Simulation summary

Q: What does mBEEF give for CuAcTeO$_{6}$ (P312, trigonal)?
A: The calculated band gap is 1.07 eV.

Task: estimate the TASK result for Cu$_{4}$Lu$_{4}$O$_{4}$SSe$_{3}$ (P4mm, tetragonal) (on the lattice of La4Cu4O4SSe3).
Answer: calculated band gap 1.75 eV

Q: What does HISS give for kesterite-type copper magnesium tin sulfide?
A: The calculated band gap is 1.91 eV.
Measurements on Cu2MgSnS4 (I-4) find a band gap of 1.55 eV (film, optical absorption).

Q: What does DFT-HSE06 give for rutile tin dioxide (+2.4% uniaxial strain along [100], other dimensions held)?
A: The calculated band gap is 2.62 eV.
In experiments on SnO2 (P42/mnm), the band gap is 3.5 eV (n-type electrode).

Q: What does DD-RSH-CAM give for CsNaTe (P-6m2)?
A: The calculated band gap is 3.13 eV.

Q: What does HSEsol give for MoWSiGe$_{3}$ (Cm, monoclinic) (+1% uniaxial strain along [100], other dimensions held)?
A: The calculated band gap is 0.00 eV.

Task: estimate the DFT-HSE06 result for GaCdRbBr$_{6}$ (P312, trigonal).
Answer: calculated band gap 3.64 eV

Task: estimate the HISS+SOC result for In$_{3}$Cd$_{2}$NaBa$_{6}$ (Immm, orthorhombic) (+2% biaxial strain in the (010) plane, other dimensions held).
Answer: calculated band gap 0.00 eV

Task: estimate the HISS result for NbTaAs$_{2}$O$_{10}$ (Amm2, orthorhombic).
Answer: calculated band gap 5.88 eV

Q: What does DFT-PBEsol give for BiCaS$_{3}$ (C2/m, monoclinic) (on the lattice of CaBiSe3)?
A: The calculated band gap is 1.53 eV.

Task: estimate the DFT (LDA) result for Cu$_{5}$W (R32, rhombohedral) (on the lattice of WPt5).
Answer: calculated band gap 0.00 eV

Task: estimate the DFT-HSE06 result for SrSnWO6 (P312).
Answer: calculated band gap 4.12 eV

Task: estimate the HSE12s+SOC result for Al$_{2}$Ag$_{3}$La (P6/mmm, hexagonal).
Answer: calculated band gap 0.00 eV

Q: What does DFT-HSE06 give for purple plague (AuAl$_{2}$) (-1.5% biaxial strain in the (111) plane, other dimensions held)?
A: The calculated band gap is 0.00 eV.
Experimentally, unstrained AuAl2 (Fm-3m) has a band gap of 0 eV (a metal, no gap).

Q: What does DFT-PBEsol give for NiCrF$_{6}$ (R$\bar{3}$, rhombohedral)?
A: The calculated band gap is 0.00 eV.

Q: What does DFT-HSE06 give for ZnRu$_{2}$Y$_{3}$ (P4/mmm, tetragonal)?
A: The calculated band gap is 0.00 eV.

Q: What does evGW0@r2SCAN give for SnTlYI$_{6}$ (P312, trigonal) (on the lattice of YTlGeI6)?
A: The calculated band gap is 3.91 eV.

Q: What does DFT-HSE06 give for Sn$_{8}$PtHg$_{3}$ (Pm$\bar{3}$m, cubic) (on the lattice of Zn3PtSn8)?
A: The calculated band gap is 0.00 eV.

Task: estimate the RS-DDH result for SrLi2GeS2Se2 (C2) (+2% biaxial strain in the (001) plane).
Answer: calculated band gap 3.03 eV

Task: estimate the r2SCANh result for Bi$_{3}$Ir$_{4}$Hf$_{4}$Sb (P$\bar{4}$3m, cubic).
Answer: calculated band gap 0.64 eV

Q: What does TASK give for MgZnHg4Se4Te2 (Cm) (at 2 GPa)?
A: The calculated band gap is 0.89 eV.

Task: estimate the MS0 result for In$_{2}$AgCa (R3m, rhombohedral).
Answer: calculated band gap 0.00 eV

Task: estimate the DFT (LDA) result for VCs$_{2}$I$_{3}$F (Immm, orthorhombic) (+1% uniaxial strain along [010]).
Answer: calculated band gap 0.00 eV

Q: What does PBEsol+DMFT give for Pt$_{2}$Nb (P6/mmm, hexagonal) (at 12 GPa)?
A: The calculated band gap is 0.00 eV.

Task: estimate the AM05 result for BaSrAgAuO4 (P-1).
Answer: calculated band gap 0.67 eV

Task: estimate the DFT-HSE06 result for Au$_{3}$W (Pmmm, orthorhombic) (on the lattice of WPt3).
Answer: calculated band gap 0.00 eV

Task: estimate the vdW-DF-C09 result for Zn$_{2}$MgSe$_{2}$Te (Imm2, orthorhombic).
Answer: calculated band gap 1.25 eV

Task: estimate the TASK result for InAlPAs (P3m1) (+1.5% shear strain between [1-100] and [0001]).
Answer: calculated band gap 1.94 eV

Task: estimate the DFT-HSE06 result for CuLuO$_{2}$ (R$\bar{3}$m, rhombohedral) (-1% biaxial strain in the (10-10) plane).
Answer: calculated band gap 3.93 eV

Q: What does optB88-vdW give for VRh (P2/m)?
A: The calculated band gap is 0.00 eV.

Q: What does DFT (LDA) give for Bi$_{4}$Te$_{3}$S$_{3}$ (Pmn2$_{1}$, orthorhombic)?
A: The calculated band gap is 0.53 eV.
In experiments on Bi2Te1.5S1.5 (alloy, R-3m), the band gap is 0.2 eV (ARPES at 10-80 K).

Q: What does HSE06@PBE give for rock-salt sodium bromide (Fm$\bar{3}$m, cubic) (+2% uniaxial strain along [110])?
A: The calculated band gap is 5.21 eV.
In the lab, unstrained NaBr (Fm-3m) shows a band gap of 7.4 eV.